First-principles data

Calculations on monoclinic WMo3N4 (C2/m, monoclinic) (ε_biax = -0.75% in the (001) plane) with DFT (PBE) yield a DOS near EF (about ±0.2 eV) of 0.451 states/eV per atom, a strain-induced change in total energy of 2.723 meV/atom and a mean biaxial stress (tension positive) of -5.836 GPa. Calculations on SnGeBi4Se8 (C2/m) with rev-vdW-DF2 (remark: doubtful: the gap is so narrow that the bands may be inverted) yield an electron effective mass of 0.13 m_0. Calculations on tetragonal HfSn3S8 (P-4m2, tetragonal) with DFT (PBEsol) (remark: doubtful: it includes the strain energy of another functional's geometry) yield a formation energy per atom of -0.51 eV/atom. With DFT-LDA, we obtain for orthorhombic BaSrTi2O6 (BST 50/50) (Pmm2, orthorhombic) (+2.4% [001] uniaxial strain) (remark: doubtful) a hole conductivity effective mass (directional harmonic mean) of 1.226 m_0. With DFT (PBEsol), we obtain for cubic AlCNi3 (Pm-3m, cubic) (ε_biax = -0.75% in the (001) plane) a DOS near EF (about ±0.2 eV) of 0.401 states/eV per atom, a strain-induced change in total energy of 1.739 meV/atom and a mean biaxial stress (tension positive) of -3.618 GPa. Calculations on an atomically thin sheet of Mo2SSe3 (uniaxially strained in-plane by +1%, normal to a shortest lattice vector) with HSEsol yield a theoretical VBM–CBM gap of 2.09 eV. With DFT (PBE), we obtain for rhombohedral PrY (R-3m, rhombohedral) (remark: not the ground state) a theoretical VBM–CBM gap of 0.00 eV. Calculations on monoclinic Mg2CuGeO4 (Cm, monoclinic) with rev-vdW-DF2 yield a Cu-site bond length averaged over the 5 nearest neighbours of 2.180 Å. Calculations on tetragonal Li2InSb (P4/mmm, tetragonal) (ε_biax = +1.6% in the (001) plane) with DFT (PBEsol) yield a DOS near EF (about ±0.2 eV) of 0.297 states/eV per atom. Calculations on rhombohedral V2Ag4GaSi (R-3m, rhombohedral) with SevenNet-l3i5 (machine-learned potential) (remark: without LO-TO splitting) yield a maximum zone-center phonon frequency (no LO-TO splitting) of 190 cm-1. With DFT-LDA, we obtain for cubic perovskite yttrium monoaluminate (at a pressure of 10 GPa) an atomic volume of 9.3 Å³/atom. When YAlO3 (P63/mmc) at ambient pressure is measured, the volume is 12.34 Å³/atom (diffraction). With PET-OMat-S (machine-learned potential), we obtain for C15 CaAl2 (Fd-3m, cubic) an atomic volume of 21.5 Å³/atom. When it is measured, the volume is 21.49 Å³/atom (diffraction). With PBEsol+D3(BJ), we obtain for rhombohedral InGaSe2 (R3m, rhombohedral) a formation energy per atom of -0.46 eV/atom. With DFT (PBE), we obtain for tetragonal SnZrGe2 (P-4m2, tetragonal) (remark: doubtful) a DOS near EF (about ±0.2 eV) of 0.224 states/eV per atom. With r2SCAN meta-GGA, we obtain for rhombohedral Ga4B3Sb7 (R3m, rhombohedral) a formation energy per atom of 0.17 eV/atom. Calculations on Zr2InB (P63/mmc) (+1.5% shear strain between [11-20] and [1-100]) with DFT-LDA yield a DOS near EF (about ±0.2 eV) of 0.736 states/eV per atom, a strain-induced change in total energy of 0.827 meV/atom and a shearing stress of 0.910 GPa.